* MoNbN₂ (R-3m), external pressure of 9 GPa: PBEsol calculated energy band gap 0.00 eV
* Rb₂CsAsO₄ (I-42m), cell parameters taken from CsK₂AsO₄: r²SCANh calculated energy band gap 5.11 eV
* Li4Bi2Al2Se3S5 (P1), on the lattice of Li4Tl2Al2Se3S5: PBEsol m_e* 0.55 m_e
* WMgCd₂O₆ (P2₁/c): AK13 onset of the high-absorption region (α ≥ 10/μm) 3.510 eV, reflectivity at 589 nm 16.29 %, n(589 nm) 2.354, k (589 nm) 0.000, n(193 nm) 1.447, k (193 nm) 0.712
* GaIn₃Sb₄ (I-42m): HSE06 (remark: doubtful: it includes the strain energy of another functional's geometry) energy relative to the P-4m2 ordering -4.684 meV per atom
* InKSe₂ (I-42d): HSE06 calculated energy band gap 2.37 eV [observed: InKSe2 (C2/c): optical gap = 2.71 eV (at an unstated temperature, from a Tauc plot of absorption, on a film)]
* FeSc₄SeS₂ (P2/m): vdW-DF2 enthalpy of formation -1.38 eV per atom
* VInMg₂O₆ (R3): SevenNet-l3i5 (machine-learned potential) shear modulus (VRH average) 58.64 GPa, Hill Young's modulus E_H 154.0 GPa, elastic constant C11 244.9 GPa, elastic constant C12 122.8 GPa, elastic constant C13 78.30 GPa, elastic constant C33 202.9 GPa
* WNbTe₄, sheet: LDA (remark: doubtful: it includes the strain energy of another functional's geometry) enthalpy of formation -0.18 eV per atom
* FeCo8 (I4/mmm): SevenNet-l3i5 (machine-learned potential) enthalpy of formation 0.02 eV per atom
* Au2SiSe2S (Cmc21): r2SCAN density 6.432 g/cm3, average nearest-neighbor distance 2.293 Å, a-axis lattice constant 13.24 Å, unit-cell parameter b 8.166 Å, unit cell dimension c 5.845 Å, ⟨d⟩ from the Au site to its 4 NNs 2.692 Å
* B2 CaO: HISS+SOC calculated energy band gap 5.40 eV [observed: CaO (Fm-3m): band gap = 6.9 eV (direct, optical)]
* Hf2N (I41/amd): PBEsol mean atomic volume 15.2 Å3/atom
* Pd₂AgY₃Si₂Ge (Amm2), under uniaxial strain of +3% in the [100] direction, other dimensions fixed: r2SCAN calculated energy band gap 0.00 eV
* Rh₄La₃Si₄ (Immm): PBEsol mean atomic volume 19.1 Å3/atom
* Co₃FeTi₁₂ (C2/m): r2SCAN D(E) averaged from about 0.4 eV below to about 0.4 eV above E_F 1.103 states/eV per atom